{"compound": "AuPdCuMg", "space_group": "Pmmm", "method": "rMS-RPBEl", "V/N [Å³/atom]": 14.9}
{"compound": "VCu7", "space_group": "Fm-3m", "method": "PET-OMat-S (machine-learned potential)", "V/N [Å³/atom]": 12.3}
{"compound": "Sc6O", "space_group": "P-31m", "system": "at 1 GPa", "method": "DFT-r2SCAN", "unit-cell parameter a [Å]": 5.678, "lattice parameter c [Å]": 5.191, "theoretical density [g/cm^3]": 3.274, "average nearest-neighbour interatomic distance [Å]": 2.234, "shortest Sc nearest-neighbour distance [Å]": 2.234, "maximum first-shell bond length around scandium [Å]": 2.234}
{"compound": "ZrNi2Si2", "space_group": "I4/mmm", "system": "+0.75% uniaxial strain along [001]", "method": "r2SCAN+rVV10", "DOS within ~0.2 eV of EF [states/eV per atom]": 0.553, "elastic strain energy [meV/atom]": 0.470, "uniaxial stress (tension positive) [GPa]": 1.375}
{"compound": "wurtzite GaP", "space_group": "P63mc", "system": "at 1.5 GPa", "method": "GFN1-xTB (tight binding)", "V/N [Å³/atom]": 22.1, "experimental value": "GaP (F-43m) at ambient pressure: volume = 20.24 Å³/atom (diffraction)"}
{"compound": "LaBaS2F", "space_group": "P4/nmm", "system": "-0.5% biaxial strain in the (100) plane", "method": "revPBE0", "V/N [Å³/atom]": 26.5}
{"compound": "Ta3NbCo4Ge4", "space_group": "P-43m", "system": "+1% uniaxial strain along [110], other dimensions held", "method": "DFT-PBEsol", "elastic strain energy [meV/atom]": 1.618, "uniaxial stress (tension positive) [GPa]": 3.430}
{"compound": "ordered Ca2Zn0.5Cd0.5As2", "space_group": "Cm", "method": "AK13", "mean electronic dielectric constant ε∞": 8.203, "directionally averaged long-wavelength refractive index": 2.864}
{"compound": "AuAgCu2", "space_group": "P2/m", "system": "on the lattice of Pd2AgAu", "method": "SevenNet-0 (machine-learned potential)", "remark": "without LO-TO splitting", "highest-frequency Γ mode without LO–TO splitting [cm^-1]": 155}
{"compound": "ordered TaW0.5Mo0.5P2", "space_group": "Pmm2", "method": "TM", "V/N [Å³/atom]": 14.9}
{"compound": "Rh2IrRuCa4N4", "space_group": "Fmmm", "method": "DFT-HSE06", "DOS within ~0.4 eV of EF [states/eV per atom]": 0.334, "maximum zone-centre phonon frequency ω_max of the modelled cell [cm^-1]": 805.1, "enthalpy of mixing ΔH_mix from the Pmmm end members Ca2IrRhN2 and Ca2RuRhN2 [meV/atom]": 1.444}
{"compound": "Ta8AlGaGe2", "space_group": "P422", "method": "DFT-PBEsol", "DOS within ~0.4 eV of EF [states/eV per atom]": 0.595, "Voigt–Reuss–Hill shear modulus [GPa]": 120.3, "Young's modulus E in the Hill approximation [GPa]": 302.4, "maximum zone-centre phonon frequency ω_max of the modelled cell [cm^-1]": 423.1, "enthalpy of mixing ΔH_mix from the I422 end members Ta4AlGe and Ta4GaGe [meV/atom]": -0.265, "νH": 0.257}
{"compound": "ordered Ga0.75Al0.25As0.5Sb0.5", "space_group": "R3m", "system": "-2% uniaxial strain along [1-100]", "method": "DFT (LDA)", "V/N [Å³/atom]": 24.9}
{"compound": "TiSnS3Se", "space_group": "Pm", "system": "at 2 GPa", "method": "rVV10", "unit-cell parameter a [Å]": 5.574, "b-axis lattice constant [Å]": 3.591, "lattice parameter c [Å]": 6.459, "theoretical density [g/cm^3]": 4.390, "average nearest-neighbour interatomic distance [Å]": 2.513, "shortest Ti nearest-neighbour distance [Å]": 2.454}
{"compound": "LuO2", "space_group": "P-1", "method": "optB88-vdW", "DOS within ~0.2 eV of EF [states/eV per atom]": 0.557}
{"compound": "AuAgNa2Te2", "space_group": "P-6m2", "method": "LAK", "V/N [Å³/atom]": 28.4}
{"compound": "TiZrSi", "space_group": "P4/nmm", "method": "DFT-HSE06", "DOS within ~0.2 eV of EF [states/eV per atom]": 0.665}
{"compound": "RhCoCs2S4", "space_group": "Imm2", "method": "AM05", "DOS within ~0.4 eV of EF [states/eV per atom]": 0.715, "spin polarization near the Fermi level [%]": -21.19, "maximum local spin moment [μB]": 1.072}
{"compound": "MgGeN2", "space_group": "R3m", "system": "+1% uniaxial strain along [0001]", "method": "AM05", "elastic strain energy [meV/atom]": 1.106, "uniaxial stress (tension positive) [GPa]": 2.678}
{"compound": "NbAlO4", "space_group": "I41md", "method": "DFT-r2SCAN", "V/N [Å³/atom]": 10.3}
{"compound": "ScSb", "space_group": "P63/mmc", "system": "at 2 GPa", "method": "HSEsol", "V/N [Å³/atom]": 24.5, "experimental value": "ScSb (Fm-3m) at ambient pressure: volume = 25.05 Å³/atom (diffraction)"}
{"compound": "LaClBrI", "space_group": "R3m", "method": "PET-MAD-S 1.6+D3(BJ) (machine-learned potential)", "elastic modulus C44 [GPa]": 8.45, "νH": 0.392}
{"compound": "GaIn2Hf", "space_group": "I-4m2", "system": "on the lattice of HfIn2Al", "method": "HISS", "lowest optical phonon frequency at Γ (imaginary shown as negative) [cm^-1]": 60.76}
{"compound": "diamond cubic Sn", "system": "at 0.5 GPa", "method": "GFN1-xTB (tight binding)", "V/N [Å³/atom]": 34.1, "experimental value": "Sn (Fd-3m) at ambient pressure: volume = 34.19 Å³/atom (diffraction)"}
{"compound": "BS", "space_group": "P-3m1", "system": "on the lattice of BSe", "method": "r2SCAN+D3(BJ)", "remark": "without LO-TO splitting", "highest-frequency Γ mode without LO–TO splitting [cm^-1]": 1030, "experimental value": "unstrained BS (rhombohedral, gamma-GaS type, R-3m): highest zone-centre phonon = 1047 cm⁻¹ (powder, 300 K, Raman spectroscopy)"}
{"compound": "CuAl2-type In2Ag", "method": "optB88-vdW", "DOS within ~0.2 eV of EF [states/eV per atom]": 0.423}
{"compound": "ordered Sc0.5Al0.5N", "space_group": "I41/amd", "system": "-4.5% biaxial strain in the (110) plane", "method": "DFT-HSE06", "unit-cell parameter a [Å]": 4.325, "lattice parameter c [Å]": 7.973, "theoretical density [g/cm^3]": 4.462, "average nearest-neighbour interatomic distance [Å]": 1.942, "shortest Sc nearest-neighbour distance [Å]": 2.096, "maximum first-shell bond length around scandium [Å]": 2.165}
{"compound": "ordered Sr0.25Ca0.75O", "space_group": "Pm-3m", "method": "OFR2", "E_form [eV/atom]": -2.95}
{"compound": "6H-SiC", "space_group": "P63mc", "system": "+3% biaxial strain in the (11-20) plane", "method": "DFT-PBEsol", "V/N [Å³/atom]": 10.9, "experimental value": "unstrained SiC (6-layer polytype, P63mc): volume = 10.36 Å³/atom (diffraction)"}
{"compound": "AlBAs2", "space_group": "R3m", "method": "rMGGAC", "calculated band gap Eg [eV]": 1.24}
{"compound": "Ca6SiGeO2", "space_group": "Imm2", "method": "r2SCAN0", "enthalpy of mixing ΔH_mix from the Imma end members Ca3SiO and Ca3GeO [meV/atom]": 0.019}
{"compound": "Si3GeSn2", "space_group": "I-4m2", "method": "GFN1-xTB (tight binding)", "remark": "without LO-TO splitting", "highest-frequency Γ mode without LO–TO splitting [cm^-1]": 370}